Simulation summary

[DFT-r2SCAN] Ti3PdO7 (010) surface (space group P2_1/m, no. 11): surface formation energy = 0.57 J/m²
[G0W0@r2SCAN (with r2SCAN's spin-orbit coupling added)] HgGe3Si4As2 (space group P-3m1): computed spin-orbit-corrected G0W0 minimum direct gap = 1.20 eV, computed energy difference between the lowest direct and fundamental quasiparticle gaps (G₀W₀ including spin–orbit coupling) = 0.27 eV
[DFT-r2SCAN] ZnCuMg (space group Imma, no. 74): density ρ = 5.72 g/cm^3, E_hull (compound itself excluded from the hull) = -19 meV atom⁻¹, cohesion energy = 2.57 eV/atom, density of states at the Fermi level = 0.23 per eV per atom
[DFT-r2SCAN] Nb9PS8 (space group P-6m2, no. 187), spin-orbit: if heavy: line resistivity at 8 nm linewidth and 300 K (square cross-section, r2SCAN with any spin-orbit coupling correction) = 25.1 uOhm cm
[DFT-r2SCAN] CuNb2Hf (104) surface (space group P4/nmm, no. 129): electron work function = 4.36 eV
[Boltzmann equation in PET-MAD, on a structure that the potential relaxed and DFT didn't] Mg2HgCdS4 (space group Pmm2), temperature: 300: orientationally averaged κph at room temperature from the BTE with MLIP force constants = 3.31 W/m·K, lattice thermal conductivity along the most conductive direction at room temperature from the Boltzmann transport equation with a machine-learned potential = 4.52 W/m·K, Boltzmann-transport lattice thermal conductivity κl along the poorest-conducting direction at room temperature from a machine-learned force field = 1.62 W/m·K, max/min LTC anisotropy at room temperature (MLIP-BTE) = 2.79, average isotopically pure lattice thermal conductivity at room temperature (BTE, machine-learning potential) = 3.38 W/m·K, avg. phonon linewidth/frequency (300 K, BTE, ML potential) = 2.42 %
[DFT-r2SCAN] Ge5SeS4 (space group R3m): shear modulus G = 16 GPa, modulus of elasticity = 40 GPa
[r2SCAN+DMFT at 600 K with no U on the anions] Mg7Ti9N16 (space group P-42m): DMFT optical spectral weight below 0.5 eV relative to band theory = 91 %, visible light transmittance of a 10 nm metal film (DMFT) = 62 %, solar absorptance αs of a planar surface (DMFT) = 70 %, DMFT absorption coefficient at 5000 nm = 25.9 per μm, DMFT reflectance at 5000 nm = 88 %, paramagnetic gap from the DMFT optics calculation = 0.0 eV
[vdW-DF-cx] GeMoSe4 (space group P-3m1): total magnetic moment per atom = 0.00 μB per atom
[G0W0@r2SCAN, before the exciton] Cs4MgCd2BeAu4Te8 (space group C222): computed Eg (G0W0, no excitonic correction) = 3.27 eV
[DFT-r2SCAN] KAl3SnBiSb3 (space group P3m1): density ρ = 4.58 g/cm^3, E_hull (compound itself excluded from the hull) = 57 meV atom⁻¹, cohesion energy = 3.00 eV/atom
[Ziman's formula (on r2SCAN's electron-phonon coupling, with PBEsol's spin-orbit correction)] Pd5Ag2Au5 (space group P-4m2), spin-orbit: if heavy: relative increase in electron-phonon resistivity with temperature at room temperature in r²SCAN (spin-orbit correction included, if any) = 0.350 % per K
[HSEsol] ordered SnTe0.2S0.8 (space group Cmc2_1, no. 36): cell volume per atom = 25.4 Å³/atom
[DFT-r2SCAN] In2Sr6NaO6 (space group I4/mmm, no. 139): bulk modulus B0 = 60 GPa
[r2SCAN+rVV10] Be3TeSe2 (space group Cc), (010) surface: valence band maximum below the vacuum level = 5.91 eV
[r2SCAN+rVV10] Sb6Te13 (space group R-3m), (0001) surface: surface formation energy = 0.18 J/m²
[r2SCAN, quasi-harmonic to first order] MnSe (space group P6_3/mmc, no. 194): r2SCAN-calculated average linear thermal expansivity at room temperature = 16.4 ppm/K, mean αL (r²SCAN, 300–1000 K) = 16.8 ppm/K, average Grüneisen parameter at room temperature (r2SCAN) = 1.72, isochoric temperature derivative of pressure at room temperature from r2SCAN = 3.45 MPa/K
[DFT-r2SCAN] Zn2Au4Ca (space group I4/mmm, no. 139): formation energy from the elements = -0.50 eV/atom
[Boltzmann equation in the hybrid HSE06, with N's mass set to 6] LuN (space group Fm-3m, no. 225), temperature: 300, mass of: N, mass: 6.0: HSE06 Boltzmann-transport mean phonon thermal conductivity at room temperature with mass substitution on one element = 35.07 W/m·K, maximum directional κ_lat at room temperature from the phonon BTE with HSE06 force constants and an artificial mass for one element = 35.07 W/m·K, lattice thermal conductivity along the least conductive direction at room temperature (BTE, HSE06, atomic mass of one element changed) = 35.07 W/m·K, κph along the most conductive direction divided by κph along the least conductive at room temperature (Peierls–Boltzmann equation, HSE06, one element's mass artificially changed) = 1.00, average isotopically pure lattice thermal conductivity at room temperature (BTE, HSE06, atomic mass of one element changed) = 35.09 W/m·K, average phonon linewidth-to-frequency ratio at room temperature from the HSE06 Boltzmann transport equation with the mass of one element altered = 1.34 %
[HSE06+D3] SOF2 (space group Cm, no. 8): computed minimum direct energy gap = 7.06 eV, density ρ = 1.96 g/cm^3, E_hull (compound itself excluded from the hull) = 16 meV atom⁻¹
[DFT-r2SCAN] Mo3SiC (space group Cmcm, no. 63): total magnetic moment per atom = 0.00 μB per atom
[DFT-r2SCAN] SnCu3 (space group P6_3/mmc, no. 194): bulk modulus B0 = 124 GPa [experiment: SnCu3 (Pmmn): bulk modulus 113.8 GPa (ultrasonic pulse-echo)]
[r2SCAN+rVV10] Tc2Mo (space group P-3m1, no. 164): cell volume per atom = 14.7 Å³/atom
[DFT-HSE06] TlGaO2 (space group I-42d): computed minimum direct energy gap = 3.46 eV, computed SOC-corrected band gap = 3.16 eV